Computed values

GGA-PBE predicts that a (010) surface slab of Y3Sc2InN6 (about 7 Å thick ({110} on the underlying tetragonal axes)) has a theoretical band gap of 0.78 eV.

WC predicts that the (110) surface of β-Sn (I41/amd) (6.3 Å film) has a theoretical band gap of 0.00 eV. In the lab, bulk Sn (I41/amd) shows a band gap of 0 eV (a metal, no gap).

HSE06@PBE predicts that rhombohedral CdCl2 (R-3m, No. 166) has a theoretical band gap of 4.75 eV. Experiment gives CdCl2 (R-3m) a band gap of 6.4 eV (single crystal, near-normal-incidence reflectance).

HSE06@PBE gives an isolated sheet of rhombohedral InGaS2 (R3m, No. 160) (1 layer) a theoretical band gap of 2.85 eV.

PBE0@PBE gives the (0001) surface plane of alpha-quartz SiO2 (12.9 Å film) a theoretical band gap of 6.35 eV. In experiments on bulk SiO2 (hexagonal, P3121), the band gap is 8.9 eV (direct).

PW91 predicts that orthorhombic AgCu2Sn (Pmmn, No. 59) has a theoretical band gap of 0.00 eV.

RPBE gives monoclinic Ag2Al3 (C2/m, No. 12) a theoretical band gap of 0.00 eV.

PBEsol+U predicts that tetragonal CuSnO2 (P4mm, No. 99) has a theoretical band gap of 0.00 eV.